First-principles data

Task: estimate the GFN1-xTB (tight binding) result for Ga₆BAs₇ [R3m].
Answer: average volume per atom 22.4 A^3/atom

Task: estimate the MEAM (force field) result for L12-ordered Pt₃Co.
Answer: average volume per atom 14.3 A^3/atom
Experimentally, Pt3Co (Pm-3m) has a volume of 14.06 Å³/atom (diffraction).

Task: estimate the r2SCAN+D3(BJ) result for 2H-NbSe2 [P63/mmc].
Answer: average volume per atom 22.3 A^3/atom
Measurements on NbSe2 (P63/mmc) find a volume of 21.44 Å³/atom (diffraction).

Q: What does DFT-r2SCAN give for Sn₆AuCo [R3̄]?
A: The theoretical band-gap energy is 0.00 eV.